Compound  Space group  System  Theory  Result  observed
B1 ZnSe  -  -  HSE06+D3(BJ)  calculated E_g 0.00 eV  ZnSe (F-43m): band gap 2.8 eV (0 K)
Sc5Bi4S  Immm  -  PBEsol  atomic volume 24.4 Å³ per atom  -
ScBN2  C2/m  -2% strain applied along the [100] axis  rev-vdW-DF2  density of states within about 0.2 eV of the Fermi energy 0.075 states/eV per atom  -
CdBi2O6  C2/m  -  r2SCAN  avg. NN distance at the Cd site (4 neighbors) 2.320 Å  -
Ta2Nb2C3  C2/m  -  MVS  density of states within about 0.2 eV of the Fermi energy 0.354 states/eV per atom  -
ordered Ga0.75Al0.25Sb  Cm  -  SevenNet-0+D3(BJ) (machine-learned potential)  formation energy per atom -0.09 eV per atom  -
RbAg3Br6  Cmmm  -  PET-MAD-S 1.6 (machine-learned potential)  lowest zone-center optical phonon frequency (negative if imaginary) -36.55 cm-1  -
In3GaAl2Sb5P  Cm  -  MS0  calculated E_g 0.55 eV  -
As2STe2  R-3m  -  rev-vdW-DF2  lowest zone-center optical phonon frequency (negative if imaginary) 49.54 cm-1  -
Sr2Ca2Bi2Se  I4/mmm  2 GPa  r2SCAN  atomic volume 34.2 Å³ per atom  -
LaPdAl5  P4/mmm  -  HSE06  density of states within about 0.2 eV of the Fermi energy 0.326 states/eV per atom  -
TaNi2Al5  I4/mmm  6 GPa  PBEsol  bulk modulus B_0 175 GPa  -
CrVZrN3  P3m1  -  SevenNet-0 (machine-learned potential)  formation energy per atom -1.03 eV per atom  -
Ba2SrHf3O9  P4/mmm  -  PBEsol  atomic volume 14.2 Å³ per atom  -
YPtAlGe  Cmcm  -  PBEsol  density ρ 8.383 g cm⁻³; mean nearest-neighbor separation 2.624 Å; cell length a 3.928 Å; cell length b 18.14 Å; lattice constant c 4.266 Å; avg. NN distance at the Y site (14 neighbors) 3.218 Å  -
FePt6Pd  P4/mmm  -  r2SCAN-L  net magnetic moment μ 0.60 μ_B/atom  -
Gd2Mn2O7  C2/m  at the lattice parameters of Gd2Ti2O7  HSE06  max. atomic spin moment m_s 6.863 μ_B  -
rhombohedral LaFeO3  -  -1% strain applied along the [11-20] axis  HSE06  max. atomic spin moment m_s 4.056 μ_B  unstrained LaFeO3 (orthorhombic perovskite, Pnma): ordered moment 4.6 μB (for Fe)
Li6UO6  R-3m  +1% strain applied along the [1-100] axis  HSE06  calculated E_g 4.05 eV  -
Cs2Li2RhO4  Immm  +3% biaxial strain parallel to (001), zero out-of-plane strain  HSE06  max. atomic spin moment m_s 0.617 μ_B  -
BaW2O4  I4_1/amd  -  r2SCAN  formation energy per atom -1.62 eV per atom  -
VCu3  P63/mmc  -  SevenNet-l3i5 (machine-learned potential)  formation energy per atom 0.17 eV per atom  -
Ca2PI  P3m1  -  GW (G0W0 from PBE)  calculated E_g 3.37 eV  -
Sb5Te2  I4/mmm  -  rev-vdW-DF2  atomic volume 30.2 Å³ per atom  -